Simulation summary

Ba₃W₂O₉ (R3̄c)
functional: r2SCAN+rVV10
density: 7.51 g/cm³
energy above competing phases: -12 meV/atom
cohesive energy: 6.49 eV/atom

Ho₆MnBi₂ (P6̄2m)
functional: r²SCAN
density: 9.58 g/cm³
energy above competing phases: -53 meV/atom
states at Fermi level: 0.34 per eV per atom

Zr₄CoP (P4/mcc)
functional: r²SCAN
adsorption energy of F by r2SCAN: -2.98 eV

YHfTaB6 (P-6m2)
functional: r²SCAN
net magnetic moment: 0.00 μB per atom

Ca₉Ge₂S₈ (P2)
functional: r²SCAN
net magnetic moment: 0.00 μB per atom

Li₄CaO₃ (R3̄m)
functional: r²SCAN
formation energy: -2.28 eV per atom

WMoSeS₃ (Pnma)
functional: r²SCAN
calculated band gap: 1.25 eV

La (Fm-3m)
functional: r2SCAN+rVV10
volume: 37.0 Å³ per atom
experiment: La (P63/mmc): volume 37.42 Å³/atom (diffraction)

LiLaPd₆B (P4/nmm)
functional: r²SCAN
bulk modulus: 130 GPa

Sr₅Sn₂IF (I4/mcm)
functional: r²SCAN
density: 4.22 g/cm³
energy above competing phases: 93 meV/atom
cohesive energy: 3.42 eV/atom
states at Fermi level: 0.01 per eV per atom

AlV(P₂O₇)₂ (P2₁)
functional: HSE
calculated band gap: 2.41 eV

La3CSb (Pnma), (011) surface
functional: r²SCAN
surface energy: 0.78 J/m²

InGa₃(BO₃)₄ (R3̄)
functional: r2SCAN+rVV10
net magnetic moment: 0.00 μB per atom

GeSiSe₄ (P2₁)
functional: r2SCAN+D4
calculated least direct gap: 2.15 eV

TlTi₁₁Ge₁₁TaO₄₈ (Amm2)
functional: HSE
calculated band gap: 2.96 eV

BaCu₂SnSe₄ (P3₁21)
functional: r2SCAN+rVV10
shear modulus: 23 GPa
Young's modulus: 59 GPa

Ru₃Ir (P6₃/mmc), (202̄1) facet
functional: r²SCAN
surface energy: 3.13 J/m²

GaS (P6̄2c)
functional: r2SCAN+rVV10
density: 3.79 g/cm³
energy above competing phases: 8 meV/atom
cohesive energy: 3.82 eV/atom
experiment: GaS (P63/mmc): density 3910 kg/m³

Hf₃AsN₃ (P3̄1m)
functional: HSE
net magnetic moment: 0.00 μB per atom

Li₂MgSnSe₄ (I4̄2m)
functional: HSE
calculated band gap: 2.52 eV
experiment: Li2MgSnSe4 (orthorhombic diamond-like, Pmn21): band gap 2.62 eV (powder, 300 K, UV-vis-NIR diffuse reflectance)

RhNb₂O₆ (P4₂/mnm), (110) facet
functional: r²SCAN
surface energy: 0.79 J/m²

LiMg₁₀O₉(OH)F₂ (R3̄m)
functional: r2SCAN+rVV10, without spin-orbit coupling, over all directions
mean electron effective mass: 0.71 electron masses

Sr₃Sc₄Zn₁₀ (P6̄m2)
functional: r2SCAN+rVV10
remark: the magnetic order is undecided
net magnetic moment: 0.04 μB per atom

thortveitite-type Lu₂Si₂O₇
functional: r²SCAN
volume: 12.6 Å³ per atom
experiment: volume 12.51 Å³/atom (293 K, diffraction)